First-principles data

According to LAK, the point defect Va_S^{0} in a sheet of ordered Sn0.5Ge0.5S2 (24-atom supercell) (remark: doubtful) has a conduction band minimum below the vacuum level of 5.3 eV. At the GGA-PBEsol level, the (110) face of V in Im-3m (film thickness 4.2 Å) shows a surface energy of 2.7 J/m2. In experiments on V (bcc, Im-3m), the mean surface energy is 2.5 J/m². According to LDA, the point defect He_i^{0} in TiNbAlC in P-6m2 (relative to the pure elements, supercell of 32 atoms) (remark: doubtful: it includes the strain energy of another functional's geometry) has an E_f of 2.6 eV. At the HSEsol level, the point defect Cu_Li (site 2 of 2) in Li2ZrTeO6 in R3 (substitution level 1/8) shows a computed largest Eg near the Fermi energy of 2.461 eV and a computed gap between the highest occupied and lowest unoccupied levels of 2.461 eV. In experiments on undoped Li2ZrTeO6 (R3), the band gap is 4.06 eV. According to HSE, a 2D sheet of GaS in R-3m (layer count 1) has a computed min. direct gap of 3.618 eV. Experimentally, GaS (3-layer polytype, R-3m) has a band gap of 2.55 eV (film, room-temperature photoluminescence). At the GGA-PBE level, the (010) face of HfZrTiN3 in Imm2 (film thickness 8.9 Å) shows an electronic density of states near the Fermi level (within about 0.2 eV) of 0.444 states/eV per atom. According to PET-MAD-S 1.6 (machine-learned potential), the point defect Sn_i^{0} in Sn in P63/mmc (relative to the pure elements, supercell of 32 atoms) has an E_f of 2.0 eV. According to LDA, a 2D sheet of SbInSeTe2 in R3m (layer count 1) (remark: doubtful) has a conduction band minimum below the vacuum level of 4.5 eV. According to GGA-PBEsol, the (100) face of YIrCoSi2 in I-4m2 (film thickness 9.9 Å) (remark: doubtful: it includes the strain energy of another functional's geometry) has a surface energy of 2.3 J/m2. At the r2SCAN+D4 level, the point defect S_Br^{0} in demicheleite-(Br) (BiSBr) in Pnma (24-atom supercell) shows a total magnetic moment per cell of 1 Bohr magnetons and a largest single-site spin moment (m_max) of 0.493 Bohr magnetons. At the HSE level, the (11-20) face of InAlPAs in R3m (film thickness 4.1 Å) shows a computed min. direct gap of 2.787 eV. At the PBE+D3(BJ) level, the point defect Cd_In in InGa2AlO6 in R3 (substitution level 1/4) (remark: doubtful: it includes the strain energy of another functional's geometry) shows a substitutional energy of 3.0 eV. At the r²SCAN level, the (001) face of FeB-type YNi in Pnma (film thickness 5.4 Å) (remark: doubtful: it includes the strain energy of another functional's geometry) shows a surface energy of 1.3 J/m2. According to GGA-PBEsol, the (10-10) face of wurtzite MgTe in P63mc (film thickness 12.0 Å) (remark: doubtful: it includes the strain energy of another functional's geometry) has a surface energy of 0.4 J/m2. At the r²SCAN level, a 2D sheet of PtSeTe shows a hole eff. mass (directional harmonic avg.) of 0.857 m_e. According to PBE+D3(BJ), a 2D sheet of In2PBr in Pmn21 (2-layer-thick film) has a cleavage energy of 0.2 J/m2. At the PET-MAD-S 1.6 (machine-learned potential) level, the point defect Si_C^{0} (site 3 of 4) in C2Si in P3m1 (in-plane biaxial strain of -1.2%, (0001) orientation (pseudocubic {111}), 24-atom simulation cell, Si-rich growth conditions) shows an E_f of 6.6 eV. At the AM05 level, NaBi3 in P63/mmc shows an electronic density of states near the Fermi level (within about 0.2 eV) of 0.482 states/eV per atom. According to revTPSS, the (010) face of In2AlN3 in Imm2 (film thickness 15.2 Å) (remark: doubtful: it includes the strain energy of another functional's geometry) has a surface energy of 1.6 J/m2. At the rev-vdW-DF2 level, Ge2Sb4Se3Te5 in Cm shows a formation energy from the elements of -0.2 eV atom⁻¹. According to GGA-PBEsol, Pb substituting for In in InAlO3 in R3c (1 in 8) has a unit cell dimension a of 5.176 Å, a lattice constant c of 13.32 Å, an average nearest-neighbor distance at the 6-coordinate dopant site of 2.336 Å and a volume change per atom of 0.883 %. At the GGA-PBE level, the (010) face of TiTaNbC3 in Imm2 (film thickness 6.6 Å) shows an electronic density of states near the Fermi level (within about 0.2 eV) of 0.240 states/eV per atom. At the r²SCAN level, Sc substituting for Ta in Ta2VC3 in I4/mmm (25% Sc) shows a unit cell dimension a of 3.114 Å, a lattice constant c of 13.18 Å, an average nearest-neighbor distance at the 6-coordinate dopant site of 2.218 Å and a volume change per atom of 0.626 %. According to HSE06@PBE, the (100) face of orthorhombic Bi2Se3 (film thickness 11.7 Å) has a conduction band minimum below the vacuum level of 4.2 eV. At the r2SCAN+rVV10 level, the (010) face of Fe3CoPdNi in Amm2 (film thickness 5.3 Å) shows a net magnetization of 2.0 μB per atom. According to SevenNet-l3i5 (machine-learned potential), Fe2CoCu in Pmmm has a mean atomic volume of 12 Å^3/atom. At the GGA-PBEsol level, FeCoB2 in Pmc21 shows a net magnetization of 0.3 μB per atom. At the r2SCAN+D3(BJ) level, the point defect Cl_S (site 1 of 5) in Hf3S5Se in P3m1 (substitution level 1/20) (remark: doubtful) shows a total magnetic moment per cell of 0.140 Bohr magnetons and a largest single-site spin moment (m_max) of 0.024 Bohr magnetons. At the r2SCAN+D3(BJ) level, a 2D sheet of Bi2Te3 in R-3m (3-layer-thick film) shows a conduction band minimum below the vacuum level of 4.4 eV. In experiments on Bi2Te3 (R-3m), the electron affinity is 5.2 eV. According to GGA-PBE, the (11-20) face of ordered Si0.5Ge0.5 in R-3m (4.0-Å-thick slab passivated with hydrogen) has a computed min. direct gap of 2.068 eV. According to PBE+D3(BJ), the (110) face of rock salt NaCl (film thickness 4.0 Å) (remark: doubtful: it includes the strain energy of another functional's geometry) has a surface energy of 0.4 J/m2. Measurements on NaCl (Fm-3m) find a surface energy of 0.3 J/m² (in air, splitting). At the r²SCAN level, the point defect Cr_Mo in MoAl5 in R-3c (substitution level 1/8) shows a substitutional energy of 1.2 eV.